## Tl4BS3Br (space group #160)
DFT (r2SCAN) results
cell volume per atom: 29.2 A^3/atom

## AgBiSCl2 (space group #63)
r2SCAN+D4 results
cell volume per atom: 23.9 A^3/atom
lab value: volume 24.02 Å³/atom (diffraction)

## hexagonal antiperovskite Ba3BiN
r2SCAN+rVV10 results
cell volume per atom: 33.5 A^3/atom

## Ti4C2H3 (space group #156)
DFT (r2SCAN) results
cell volume per atom: 9.2 A^3/atom

## magnesium indium selenide (MgIn2Se4) (space group #11)
r2SCAN+rVV10 results
cell volume per atom: 27.4 A^3/atom

## Ta-Pt-Ga-Al compound Ta2Pt2GaAl (space group #63)
hybrid DFT (HSE06) results
cell volume per atom: 15.5 A^3/atom

## Ca2O (space group R-3m)
DFT (r2SCAN) results
cell volume per atom: 21.4 A^3/atom

## mullite-type Bi2Al4O9
DFT (r2SCAN) results
cell volume per atom: 11.9 A^3/atom
lab value: volume 11.90 Å³/atom (diffraction)

## TiNb2Ge2 (space group Cmmm)
DFT (r2SCAN) results
cell volume per atom: 16.4 A^3/atom

## lithium cobalt oxide (LiCoO2) (space group #164)
r2SCAN+U results
cell volume per atom: 8.1 A^3/atom
lab value: LiCoO2 (R-3m): volume 8.04 Å³/atom (298 K, diffraction)

## LaZnGeH (space group #156)
DFT (r2SCAN) results
cell volume per atom: 17.5 A^3/atom

## potassium silver gold iodide (K2AgAuI4) (space group #42)
r2SCAN+rVV10 results
cell volume per atom: 37.9 A^3/atom

## barium platinum selenide (Ba4PtSe3) (space group #166)
r2SCAN+rVV10 results
cell volume per atom: 35.0 A^3/atom

## K2(NO3)I (space group #160)
DFT (r2SCAN) results
cell volume per atom: 24.8 A^3/atom

## potassium platinum fluoride (K2PtF6) (space group #164)
DFT (r2SCAN) results
cell volume per atom: 14.7 A^3/atom
lab value: volume 14.81 Å³/atom (diffraction)

## Cs-Ca-Au-Hg compound CsCaAuHg3 (space group #156)
DFT (r2SCAN) results
cell volume per atom: 31.6 A^3/atom